Compound  Symmetry  Case  Functional  Remark  Result  expt.
CuMg₄Se₅  #139  -  DFT-PBEsol  -  mean atomic volume 19 A^3/atom  -
Ni₂W  #139  -  DFT-PBE  -  wavenumber of the lowest-lying optical phonon at the Brillouin zone centre (negative if imaginary) 135.4 cm^-1  -
Ge2SeCTe5  P3m1  -  DFT-PBE  doubtful: the average over energy may be far from the value at the Fermi level itself, and can even change the other way  DOS within ~0.2 eV of EF 0.189 states/eV per atom  -
In3ScO6  R3  -1% biaxial strain in the (0001) plane  DFT-PBEsol  -  calculated direct gap Eg,dir 2.044 eV  -
AlSb₃Sc₂  #187  -  SevenNet-l3i5 (machine-learned potential)  -  formation enthalpy -0.6 eV/atom  -
Sn3Si7  I-4m2  +1.5% uniaxial strain along [001]  PET-OMAD-S (machine-learned potential)  -  mean atomic volume 24 A^3/atom  -
GeO₈Si₃  #143  +2.4% biaxial strain in the (0001) plane  PET-OMAD-S (machine-learned potential)  -  mean atomic volume 17 A^3/atom  -
In₃SSe₂  -  atomically thin sheet  HSE06@PBE  -  ionisation energy 6.5 eV  -
Co₂Ni₃Si₁₀  #139  -  r²SCAN+rVV10  -  DOS within ~0.4 eV of EF 0.172 states/eV per atom  -
Ga₄PSb₃  #215  -  DFT-r2SCAN  -  Hill-averaged shear modulus GH 38.15 GPa; VRH Young's modulus 94.43 GPa; elastic stiffness constant C11 97.39 GPa; elastic stiffness constant C12 41.31 GPa; elastic stiffness constant C44 46.88 GPa  -
Ge₂SeTe  -  atomically thin sheet, +1% uniaxial strain in its plane, at right angles to a shortest lattice vector  r²SCAN+rVV10  -  harmonic mean of the directional hole effective masses 0.152 mₑ; strain-induced change in total energy 0.181 meV atom⁻¹; uniaxial stress as force per unit width (positive for tension) 0.331 N/m  -
Au₂Ba  #191  -  r²SCAN+D3(BJ)  -  calculated band gap 0.0 eV  -
O₁₃Pb₄Sb₂Zr₂  #44  at 6 GPa  DFT-PBE  -  CBM effective mass 0.35 mₑ  -
HgO₆OsSr₂  #225  -  DFT-PBEsol  -  mass density 7.694 g/cm3; ⟨dNN⟩ 2.149 Å; lattice parameter along the a axis 8.299 Å; mean distance d_avg of the 6 nearest atoms from the Hg site 2.238 Å  -
Se₃TeV₂  #156  -  PBE+D3(BJ)  -  magnetic moment 0.2 μ_B/atom  -
CaSc₂Sn₂  #99  -  DFT-PBE  -  formation enthalpy -0.3 eV/atom  -
O₆SeV₂  #136  -  DFT-r2SCAN  -  magnetic moment 0.2 μ_B/atom  -
cubic NZr  -  -  DFT-PBE  -  mean atomic volume 12 A^3/atom  volume 11.99 Å³/atom (diffraction)
Heusler Co₂MnTi  #225  -  DFT-r2SCAN  doubtful  mean atomic volume 13 A^3/atom  -
HfO₈Zr₃  #21  -  PET-OMat-S (machine-learned potential)  -  Hill-averaged shear modulus GH 45.41 GPa; VRH Young's modulus 125.4 GPa; Poisson's ratio (Voigt–Reuss–Hill average) 0.381; longitudinal wave velocity of the polycrystalline aggregate 6.524 km/s; aggregate shear-wave velocity VS 2.862 km/s; ΘD (elastic) 394.7 K  -
high-temperature clinoenstatite (MgO₃Si)  -  +1% biaxial strain in the (010) plane, other dimensions held  HSE06@PBE  -  calculated direct gap Eg,dir 6.453 eV  unstrained MgO3Si (enstatite, Pbca): band gap 8.8 eV (300 K, normal-incidence specular reflectance)
Mg2CdIn2SiO8  Cm  +1.6% biaxial strain in the (001) plane, other dimensions held  DFT-r2SCAN  -  calculated direct gap Eg,dir 1.894 eV  -
GeO₂Sn  #36  at 4.5 GPa  optB88-vdW  -  mean atomic volume 15 A^3/atom  -
CdP₂Pb  #115  at 2 GPa  DFT-PBE  -  wavenumber of the lowest-lying optical phonon at the Brillouin zone centre (negative if imaginary) 45.59 cm^-1  -
GaN₅Sc₂Y₂  #139  -  DFT-PBE  doubtful: the gap is so narrow that the bands may be inverted  CBM effective mass 0.20 mₑ  -
AgAl₂CuSe₄  #82  +2% biaxial strain in the (001) plane  PBE0  -  calculated band gap 2.8 eV  -
rock salt MgO  -  at 6 GPa  PBE+D3  -  harmonic mean of the directional hole effective masses 0.892 mₑ  -
CGe₁₁  #156  -  DFT-r2SCAN  -  mass density 5.320 g/cm3; ⟨dNN⟩ 2.338 Å; lattice parameter along the a axis 3.908 Å; c lattice constant 19.14 Å; mean distance d_avg of the 4 nearest atoms from the C site 2.241 Å  -
BiSb  #11  -  DFT-PBE  -  shortest Bi nearest-neighbour distance 3.032 Å; maximum first-shell Bi–neighbour separation r_max 3.529 Å  -
Fe₂GeO₄  #227  spins ferromagnetic  DFT-PBE  -  DOS within ~0.4 eV of EF 0.483 states/eV per atom; spin polarization around the Fermi energy -97.88 %; max. atomic spin moment ms 3.731 μB  Fe2GeO4 (Fd-3m): ordered moment 4.05 μB (for Fe, 1.8 K, neutron powder diffraction)
HfN₂V  #123  -  LAK  doubtful  DOS within ~0.2 eV of EF 0.767 states/eV per atom; avg. Fermi velocity vF 4.107 10⁵ m/s  -
SbScSeTe₂  #160  -  PBE+D3(BJ)  -  mean atomic volume 28 A^3/atom  -